DFT results

Cd3ZnSe4 (P3m1) | HSE06@PBE | calculated bandgap 1.50 eV
CoGe2 (Cmce), uniaxial strain ε = +0.5% along [010] | DFT-PBEsol | longest Co bond length in the first coordination shell 2.511 Å | average lateral strain -0.138 %
BaSrTi2O6 (P4mm), (001)-plane biaxial strain: +1.5% | rSCAN (remark: doubtful) | hole effective mass (harmonic mean over directions) 1.205 m₀
ScHfSi (P63/mmc) | DFT-PBEsol | atomic volume 18.0 Å^3/atom
periclase (MgO), at 5 GPa | DFT-PBE | atomic volume 9.3 Å^3/atom [experiment: MgO (Fm-3m) at ambient pressure: volume 9.33 Å³/atom (diffraction)]
Pd5Ge2Si3 (C2/m), at 6 GPa | DFT-PBEsol (remark: doubtful: the average over energy may be far from the value at the Fermi level itself, and can even change the other way) | mean density of states in a window of roughly ±0.2 eV centred on E_F 0.322 states/eV per atom
Pd4GeSi (P-6m2), at 3 GPa | revPBE | calculated bandgap 0.00 eV
VI2 (P-3m1) | r2SCANh | magnetic moment 1.00 μB per atom
TiGeSi2O8 (P3m1), in the unit cell of ZrGeSi2O8 | revTPSS | CBM effective mass 3.90 m₀
Sr2MnCoO6 (P4/mmm), under +1.8% shear between [100] and [001] | DFT-PBE | calculated bandgap 0.00 eV
ThGa (Pnma) | DFT-PBEsol | lattice parameter along the a axis 16.19 Å | unit cell dimension b 4.074 Å | cell parameter along the c axis 5.996 Å | D_calc 10.14 g/cm3 | mean nearest-neighbor separation 2.839 Å | minimum nearest-neighbour distance for Ga 2.595 Å [experiment: a = 16.346, b = 4.136, c = 6.053 Å (diffraction, on the paper's own axes)]
GaSb (P4/mmm) | MACE-MPA-0 (machine-learned potential) | atomic volume 26.2 Å^3/atom
AgTlV2O6 (C2/c) | PBE+U | formation energy per atom -1.90 eV/atom
Mg2Tm12V2Fe (I4/mmm) | DFT-PBE | lattice parameter along the a axis 9.942 Å | cell parameter along the c axis 9.125 Å
TiSi3O8 (Cmmm) | rigid-ion Morse (force field) | atomic volume 8.9 Å^3/atom
YAlGe (I41md), in the unit cell of LaAlGe | DFT-PBE | mean density of states in a window of roughly ±0.2 eV centred on E_F 0.254 states/eV per atom